First-principles data

- wolframite-type ScTaO4 [P2/c], +1.5% biaxial strain in the (010) plane: SevenNet-0 (machine-learned potential) energy relative to the unstrained cell 4.819 meV/atom, mean in-plane stress, positive in tension 4.280 GPa
- CaMg2In2N4 [Cm]: DFT (PBEsol) lowest optical phonon at the zone centre (negative if imaginary) 74.38 cm⁻¹
- Y4AsBiSb2 [Cmmm], (001) in-plane biaxial strain of -2.4%: optB88-vdW theoretical band gap 0.00 eV
- In2O3 [Pbcn]: PBE0-1/3 theoretical band gap 4.11 eV [lab value: In2O3 (bixbyite): band gap 2.9 eV (direct, dipole-forbidden)]
- AlB2As3 [Imm2]: DFT (PBEsol) lowest optical phonon at the zone centre (negative if imaginary) 101.8 cm⁻¹, mean lattice thermal conductivity at 300 K 93.74 W/(m K), mean lattice thermal conductivity at 300 K with a single isotope of each element 94.81 W/(m K)
- La4RuZn [Cmmm]: HSE06 hybrid DFT (remark: doubtful: it includes the strain energy of another functional's geometry) energy of formation -0.13 eV per atom
- rhombohedral BaTiO3 [R3m], +1% [11-20] uniaxial strain: HSE06 hybrid DFT theoretical band gap 3.67 eV [lab value: unstrained BaTiO3 (perovskite, P4mm): band gap 3.3 eV (approximate)]
- WS2 [R-3m]: optB88-vdW (remark: without LO-TO splitting) top optical phonon 369 cm⁻¹ [lab value: WS2 (P63/mmc): highest zone-centre phonon 438.3 cm⁻¹ (powder, 300 K, infrared reflectance)]
- LaY3Sb2Se2 [Pm]: r2SCAN meta-GGA lowest optical phonon at the zone centre (negative if imaginary) 67.23 cm⁻¹
- δ′-NbN [P63/mmc], +1.6% uniaxial strain along [0001]: HSE06 hybrid DFT density of states within about 0.2 eV of the Fermi level 0.124 states/eV per atom, energy relative to the unstrained cell 5.193 meV/atom, uniaxial stress, positive in tension 10.16 GPa
- ordered ZrS0.5Se0.5Te [R3m]: rVV10 volume 27.9 Å³ per atom
- ZrAuAl2 [P4/mmm]: SCAN density of states within about 0.2 eV of the Fermi level 0.367 states/eV per atom, mean Fermi velocity 6.660 10⁵ m/s
- RuCo5 [Cmmm]: MACE-MPA-0 (machine-learned potential) volume 11.5 Å³ per atom
- Ag4LaY [F-43m]: PET-OMAD-S (machine-learned potential) (remark: without LO-TO splitting) top optical phonon 189 cm⁻¹
- BaSeWO6 [P3]: DFT (PBEsol) theoretical band gap 3.36 eV
- VMoP2 [Pmm2], 1 + 1 superlattice: r2SCAN meta-GGA mean distance from V to its 6 nearest neighbours 2.397 Å